First-principles data

According to MACE-MPA-0 (machine-learned potential), ordered Cd0.5Mg0.5S0.5Se0.5 in P3m1 has an atomic volume of 27 Å3/atom. According to PBE, ordered PdGe0.5Si0.5 in Pmma has an atomic volume of 15 Å3/atom. In experiments on HfO2 (P21/c), the volume is 11.53 Å³/atom (diffraction). At the PBE level, hafnium oxide (HfO2) in Pca21 shows an atomic volume of 11 Å3/atom. Measurements on BeCl2 (Ibam) find a volume of 22.58 Å³/atom (diffraction). At the PBE+D3(BJ) level, beryllium chloride (BeCl2) in P-3m1 shows an atomic volume of 17 Å3/atom. At the PET-OMat-S+D3(BJ) (machine-learned potential) level, ordered BiSbS1.5Te1.5 in Cm shows an atomic volume of 29 Å3/atom. According to CHGNet 0.3.0+D3(BJ) (machine-learned potential), magnesium indium selenide (MgIn2Se4) in R-3m has an atomic volume of 27 Å3/atom. As measured, Rb2SbCl6 (Fm-3m) has a volume of 28.96 Å³/atom (293 K, diffraction). At the PET-OMAD-S (machine-learned potential) level, Rb2SbCl6 in Fm-3m shows an atomic volume of 29 Å3/atom. At the PBE level, SiCO4 in C2221 shows an atomic volume of 11 Å3/atom. At the MACE-MPA-0 (machine-learned potential) level, Hg2CdSeTe2 in P3m1 shows an atomic volume of 35 Å3/atom. According to PET-OMat-S (machine-learned potential), Ni2GaSb in Pmn21 has an atomic volume of 15 Å3/atom. At the rev-vdW-DF2 level, SnZnCu2Se2S2 in P1 shows an atomic volume of 22 Å3/atom. According to PBEsol, AlGa2PAs2 in C2 has an atomic volume of 22 Å3/atom. According to LDA, ordered Si0.75Ge0.25C in P-43m has an atomic volume of 10 Å3/atom. At the PET-OMat-S (machine-learned potential) level, Si3GeSn2 in Imm2 shows an atomic volume of 26 Å3/atom. At the PBE level, InAl2YN4 in Cmmm shows an atomic volume of 12 Å3/atom. According to PBE, TiSiN2O in Cc has an atomic volume of 14 Å3/atom. According to SevenNet-l3i5+D3(BJ) (machine-learned potential), ordered AlTe0.5Se0.5 in R3m has an atomic volume of 29 Å3/atom. According to PBE, Fe2LaP2 in I4/mmm has an atomic volume of 16 Å3/atom. According to r2SCAN, chalcopyrite SnBeAs2 has an atomic volume of 22 Å3/atom. According to rigid-ion Morse (force field), ordered Mg0.5Zn0.5SnO3 in R3 has an atomic volume of 11 Å3/atom. According to PBEsol, ordered In0.6Ga0.4As0.6Sb0.4 in R3m has an atomic volume of 28 Å3/atom. As measured, PbTiO3 (P4mm) has a volume of 12.67 Å³/atom (158 K, diffraction). According to PBEsol, tetragonal perovskite lead titanate has an atomic volume of 13 Å3/atom. Measurements on SiO2 (P41212) find a volume of 14.27 Å³/atom (diffraction). At the PBEsol level, alpha-cristobalite silica in P41212 shows an atomic volume of 15 Å3/atom. In the lab, BaPbO3 (C2/m) shows a volume of 15.47 Å³/atom (diffraction). At the PBEsol level, tetragonal perovskite barium metaplumbate shows an atomic volume of 16 Å3/atom. In experiments on AlCu (C2/m), the volume is 14.03 Å³/atom (diffraction). According to EAM (force field), AlCu in P4/mmm (remark: doubtful: it relaxed to a cell whose proportions differ from the given one's by over 8%) has an atomic volume of 13 Å3/atom. According to PBEsol, CuCs3S in P63/mmc has an atomic volume of 51 Å3/atom. According to GFN1-xTB (tight binding), ordered In0.25Al0.75P0.75As0.25 in Cm has an atomic volume of 23 Å3/atom. At the PBE level, YInAl2O6 in Imm2 shows an atomic volume of 10 Å3/atom. At the PBEsol level, L10 iron palladium in P4/mmm shows an atomic volume of 13 Å3/atom. According to SevenNet-0 (machine-learned potential), Ni3Pt in C2/m has an atomic volume of 12 Å3/atom. Measurements on In (I4/mmm) find a volume of 25.49 Å³/atom (diffraction). At the MACE-MPA-0 (machine-learned potential) level, bct indium (remark: doubtful) shows an atomic volume of 27 Å3/atom. At the PBE+D3(BJ) level, ScSbSeTe2 in R3m shows an atomic volume of 28 Å3/atom.